Simulation summary

At the DFT (PBEsol) level, an ultrathin sheet of NbSTe shows a density of states within about 0.2 eV of the Fermi level of 1.147 states/eV per atom and a mean in-plane Young's modulus of the sheet of 82.47 N/m.

At the optB86b-vdW level, triclinic K2Li8TaNbO10 in No. 1 ((010) plane strained biaxially by +1.6%, remaining dimensions unchanged) (remark: doubtful) shows an electron effective mass of 5.14 electron masses.

At the DFT (PBEsol) level, HfNiPb in F-43m (remark: doubtful: the gap is so narrow that the bands may be inverted) shows an electron effective mass of 0.50 electron masses.

According to AM05, trigonal TiO2 in No. 154 has a computed smallest direct gap of 3.413 eV. Experiment gives TiO2 (anatase, I41/amd) a smallest direct gap of 3.5 eV.

At the DFT (PBE) level, orthorhombic TiVCo2 in No. 25 (biaxially strained by +1.2% in the (001) plane) shows a volume of 12.6 Å³ per atom.

At the DFT (r2SCAN) level, tetragonal Na2SrGeS4 in No. 121 (uniaxially strained by +3% along [001], zero transverse strain) shows a mean distance to the nearest neighbour of 2.463 Å, a shortest distance from Ge to its first shell of neighbours of 2.226 Å and a longest distance from Ge to its first shell of neighbours of 2.226 Å.

According to SevenNet-0+D3(BJ) (machine-learned potential), orthorhombic Ba2ZrTiO6 in No. 25 has a formation energy of -3.28 eV per atom.

At the DFT (LDA) level, VReS4 in P-3m1 shows a density of states within about 0.4 eV of the Fermi level of 0.764 states/eV per atom and a largest spin moment on one atom of 0.000 μB.

At the DFT (r2SCAN) level, tetragonal PbCdS2 in No. 140 (using the PbZnS2 cell parameters) shows a computed band gap of 0.00 eV.

According to DFT (PBEsol), orthorhombic NbWMoSi6 in No. 44 (under 8 GPa) has a computed band gap of 0.00 eV.

According to hybrid DFT (HSE06), cubic K3LiO2 in No. 224 (under 8 GPa) has a computed band gap of 3.46 eV.

According to DFT (PBE), ScYSi2O7 in C2 has a volume of 12.5 Å³ per atom.

According to DFT (PBEsol), orthorhombic MnFeNi2 in No. 47 ((001) plane strained biaxially by +2.4%, remaining dimensions unchanged) (remark: not the ground state) has a density of states within about 0.2 eV of the Fermi level of 1.319 states/eV per atom, a mean Fermi velocity of 2.290 10⁵ m/s, a spin polarisation near the Fermi level of 32.79 %, a largest spin moment on one atom of 2.372 μB, an energy relative to the unstrained cell of 17.02 meV/atom and a mean in-plane stress, positive in tension of 9.724 GPa.

According to DFT (PBE), orthorhombic Sm3Co6Sn5 in No. 71 has a volume of 19.0 Å³ per atom.

According to HSE03, orthorhombic Sn2GeSiO8 in No. 35 has a computed band gap of 2.73 eV.

According to PET-OMat-S (machine-learned potential), rhombohedral BiScO3 in No. 167 has a volume of 13.4 Å³ per atom. Measurements on BiScO3 (C2) find a volume of 13.73 Å³/atom (diffraction).

According to PBE+D3(BJ), NbPtS4 in C2/m has a formation energy of -0.64 eV per atom.

According to AM05, rhombohedral Na6CSe in No. 166 has a density of states within about 0.2 eV of the Fermi level of 0.464 states/eV per atom.

At the DFT (PBEsol) level, RhCo4Al7 in Pmmm (remark: doubtful: it includes the strain energy of another functional's geometry) shows a formation energy of -0.33 eV per atom.

According to DFT (PBE), monoclinic V3Mn3Si2 in No. 6 has a computed band gap of 0.00 eV.

At the WC level, trigonal GeSi3C4 in No. 156 (ε_[0001] = +1.5%, uniaxial) shows an electron effective mass of 0.35 electron masses.

According to DFT (PBEsol), Ba2SrTi3O9 in Cmmm (-3% biaxial strain in the (001) plane) has an energy relative to the unstrained cell of 28.08 meV/atom and a mean in-plane stress, positive in tension of -12.80 GPa.

At the HSE06@PBE level, orthorhombic KBSi2O6 in No. 19 (ε_[001] = +3%, uniaxial) shows a computed smallest direct gap of 7.323 eV.

According to DFT (PBEsol), trigonal YScInN3 in No. 156 has a volume of 12.7 Å³ per atom.